With r²SCAN, we obtain for RuB in Cmcm, no. 63 a density of 9.62 g cm⁻³, a cohesive energy (E_coh) of 6.50 eV per atom and a Fermi-level density of states of 0.52 per eV per atom.
Calculations on RbBe3O2N in Amm2 with r²SCAN+rVV10 yield an E_f of -2.0 eV per atom.
Calculations on YbLu₂Te₄ in Cmmm, no. 65 with r²SCAN+rVV10 yield an E_f of -1.6 eV per atom.
With r²SCAN+U+rVV10, we obtain for CdI2-type VCl2 in P-3m1 a net magnetic moment μ of 0.0 μ_B/atom.
With r²SCAN, we obtain for Ba₃MnFe₂O₉ in P6₃mc, no. 186 a net magnetic moment μ of 0.3 μ_B/atom.
With HSE06, we obtain for Rb₂AgBrF₈ in Immm, no. 71 a calculated direct band gap of 2.86 eV.
With HSE06 with spin-orbit coupling, we obtain for NaInSe₂ in R3̄m, no. 166 a calculated band gap Eg of 1.8 eV.
With r²SCAN, we obtain for Li2SiTeO6 in C2 an E_f of -2.0 eV per atom.
Calculations on BC2N in Pmm2 with r²SCANh yield a calculated band gap Eg of 2.7 eV. When BC2N (phase not stated) is measured, the band gap is 2.0 eV.
Calculations on K₂Mn₅Cl₁₂ in C2/m, no. 12 with r²SCAN+U+rVV10 (remark: the magnetic order is undecided) yield a site magnetic moment (max.) of 4.51 Bohr magnetons, a net magnetization of 0.00 T and an energy of the lowest non-ferromagnetic order relative to the ferromagnetic state of -1 meV per magnetic atom.
With GGA-PBE, we obtain for geikielite (MgTiO₃) in R3̄, no. 148 a calculated band gap Eg of 3.6 eV. Experiment gives it a band gap of 3.7 eV (298 K).
With r²SCAN+D3, we obtain for ZrI₂ in C2/m, no. 12 an E_f of -1.0 eV per atom. In the lab, ZrI2 (phase not stated) shows a formation enthalpy of -62 kcal/mol (298 K).
With r²SCAN, we obtain for Na₂MgSb₂ in P4/mbm, no. 127 a density of 3.72 g cm⁻³, an E_compound − E_competing phases of 116 meV per atom, a cohesive energy (E_coh) of 2.25 eV per atom and a Fermi-level density of states of 0.09 per eV per atom.
With r²SCAN, we obtain for MnSb2 in I4/mcm a density of 7.42 g cm⁻³, a cohesive energy (E_coh) of 2.77 eV per atom and a Fermi-level density of states of 0.421 per eV per atom.
With an optimally tuned hybrid (PBE-based, with a spin-orbit correction), we obtain for LiYSiSe₄ in P2₁, no. 4 a calculated Eg^dir − Eg (optimally tuned hybrid) of 0.21 eV.
Calculations on PtSnI₆ in R3, no. 146 with vdW-DF2 yield a net magnetic moment μ of 0.0 μ_B/atom.
Calculations on Cs₅SeI₃ in P6₃/mcm, no. 193 with r²SCAN+rVV10 yield a volume of 53 Å³ per atom.
Calculations on CrMoO3 in R-3 with r²SCAN+U yield a volume of 11 Å³ per atom.
With HSE06, we obtain for CsAlAs₂S₅ in C2, no. 5 a calculated direct band gap of 3.51 eV.
With r²SCAN, we obtain for NaCu3V4O12 in Im-3 a density of 5.37 g cm⁻³, an E_compound − E_competing phases of 30 meV per atom, a cohesive energy (E_coh) of 5.31 eV per atom and a Fermi-level density of states of 0.24 per eV per atom.
Calculations on AcBi₂O₄I in P4/mmm, no. 123 with r²SCAN+rVV10 yield a volume of 20 Å³ per atom.
Calculations on ThGe₂O₆ in C2/m, no. 12 with r²SCAN yield a volume of 12 Å³ per atom.
With r²SCAN+U, we obtain for CoRh₂GeO₆ in R3, no. 146 a density of 7.05 g cm⁻³.
Calculations on KCaBi in P4/nmm with vdW-DF-cx yield an E_f of -0.7 eV per atom.
With r²SCAN, we obtain for SrBeSi2N4 in P-62c a density of 3.60 g cm⁻³, an E_compound − E_competing phases of -49 meV per atom and a cohesive energy (E_coh) of 5.70 eV per atom.
Calculations on LiYZr₂O₆ in Pmc2₁, no. 26 with HSE06 yield a calculated direct band gap of 6.14 eV.
Calculations on YMg₂NbO₆ in R3, no. 146 with r²SCAN yield a volume of 12 Å³ per atom.
Calculations on BiSn₂Se₂I₃ in Cmc2₁, no. 36 with r²SCAN yield a r2SCAN-calculated ε_inf of 9.00.
With r²SCAN, we obtain for Pt₃Tl₂ in P6₃/mmc, no. 194 a volume of 20 Å³ per atom. In experiments on Pt3Tl2 (P63/mmc), the volume is 19.11 Å³/atom (diffraction).
With r²SCAN, we obtain for YbPb in P4/mmm, no. 123 a shear modulus of elasticity of 22.7 GPa and a modulus of elasticity of 58 GPa.
Calculations on CeAs in Fm3̄m, no. 225 with r²SCAN+U yield a site magnetic moment (max.) of 1.01 Bohr magnetons, a net magnetization of 0.00 T and an energy of the lowest non-ferromagnetic order relative to the ferromagnetic state of -2.3 meV per magnetic atom. When it is measured, the ordered moment is 0.8 μB (for Ce).
Calculations on Mo₂TeBr₅ in C2/m, no. 12 with HSE06 yield a calculated band gap Eg of 2.1 eV.